Simulation summary

DFT-HSE06 predicts that CsRbAl2Br8 (R-3) has a calculated least direct gap of 5.69 eV, a calculated band gap with spin-orbit coupling of 5.57 eV and a calculated least direct gap with spin-orbit coupling of 5.57 eV.
DFT-HSE06 predicts that Cl8H2TaTl (P-1, no. 2) has a calculated least direct gap of 3.55 eV, a calculated band gap with spin-orbit coupling of 3.48 eV and a calculated least direct gap with spin-orbit coupling of 3.48 eV.
DFT-HSE06 predicts that Na2ScInSi4O12 (C2) has a calculated least direct gap of 6.35 eV and a calculated band gap with spin-orbit coupling of 6.33 eV.
DFT-HSE06 gives Al2SrTe4 (I422, no. 97) a calculated least direct gap of 2.32 eV, a calculated band gap with spin-orbit coupling of 1.93 eV and a calculated least direct gap with spin-orbit coupling of 2.30 eV.
r2SCAN+U gives O3VZn (Pnma, no. 62) a calculated least direct gap of 0.69 eV.
GW (G0W0@r2SCAN) gives Cu2ZnO4 (I41/amd) a calculated least direct gap of 1.90 eV, a quasiparticle weight at valence top of 0.65, a quasiparticle weight at conduction bottom of 0.67, a calculated band gap with spin-orbit coupling of 1.74 eV and a calculated least direct gap with spin-orbit coupling of 1.90 eV.
DFT-HSE06 predicts that Cl6HgPaSr (P-31c, no. 163) has a calculated least direct gap of 3.10 eV.
DFT-HSE06 gives AmO6PdRa2 (Fm-3m, no. 225) a calculated least direct gap of 1.18 eV.
DFT-HSE06 gives Cu3AsSe4 (Pmn21) a calculated least direct gap of 0.15 eV, a calculated band gap with spin-orbit coupling of 0.08 eV and a calculated least direct gap with spin-orbit coupling of 0.08 eV. In experiments on Cu3AsSe4 (I-42m), the band gap is 0.88 eV (298 K).
DFT-HSE06 predicts that O2Si (Pna21, no. 33) has a calculated least direct gap of 7.62 eV and a calculated band gap with spin-orbit coupling of 7.62 eV. When O2Si (P42/mnm) is measured, the optical gap is 8.75 eV (single crystal, 290 K, optical absorption threshold). When O2Si (phase not stated) is measured, the band gap is 9.1 eV (298 K).
DFT-HSE06 predicts that MnO16P4Sn3 (Pm, no. 6) has a calculated least direct gap of 2.17 eV and a calculated band gap with spin-orbit coupling of 2.16 eV.
r2SCAN+U predicts that NiO6SnTl2 (C2, no. 5) has a calculated least direct gap of 0.29 eV and a calculated band gap with spin-orbit coupling of 0.29 eV.
DFT-HSE06 predicts that AgTcH2F8 (P-1) has a calculated least direct gap of 1.77 eV.
DFT-HSE06 gives C6Cs2FeN6Ni (Fm-3m, no. 225) a calculated least direct gap of 5.30 eV.
r2SCAN+rVV10 predicts that SbSI (Pnma) has a calculated least direct gap of 1.85 eV and a calculated band gap with spin-orbit coupling of 1.47 eV. Experiment gives it a smallest direct gap of 1.88 eV (paraelectric, along c, 298 K, E parallel to c, absorption edge) and a band gap of 1.89 eV (paraelectric orthorhombic Pnma, single crystal, 300 K, optical absorption spectroscopy).
DFT-HSE06 gives Cl6LaNa2Rb (R3, no. 146) a calculated least direct gap of 6.71 eV and a calculated band gap with spin-orbit coupling of 6.59 eV.
DFT-r2SCAN gives F6IrSr (C2/m, no. 12) a calculated least direct gap of 0.56 eV.
DFT-HSE06 predicts that ordered Cs2.5K0.5Bi (P-6m2, no. 187) has a calculated least direct gap of 0.60 eV and a calculated band gap with spin-orbit coupling of 0.00 eV.
DFT-HSE06 gives CdCl6NaTl (P-31c, no. 163) a calculated least direct gap of 3.63 eV, a calculated band gap with spin-orbit coupling of 3.60 eV and a calculated least direct gap with spin-orbit coupling of 3.61 eV.
DFT-HSE06 gives BiBrPbS2 (P21/m, no. 11) a calculated least direct gap of 1.94 eV, a calculated band gap with spin-orbit coupling of 1.67 eV and a calculated least direct gap with spin-orbit coupling of 1.71 eV.
DFT-HSE06 gives CuNbO3 (P-1, no. 2) a calculated least direct gap of 2.53 eV and a calculated band gap with spin-orbit coupling of 2.32 eV. In experiments on CuNbO3 (C2/m), the smallest direct gap is 2.09 eV (powder, diffuse reflectance). In experiments on CuNbO3 (monoclinic, C2/m), the band gap is 2.0 eV.
DFT-HSE06 predicts that C10H10N4O3 (C2, no. 5) has a calculated least direct gap of 3.55 eV and a calculated band gap with spin-orbit coupling of 3.43 eV.
DFT-HSE06 predicts that Co3O8Zn2 (P63mc, no. 186) has a calculated least direct gap of 2.36 eV.
DFT-HSE06 gives O11Ti4Y2 (C2/c, no. 15) a calculated least direct gap of 4.88 eV and a calculated band gap with spin-orbit coupling of 4.88 eV.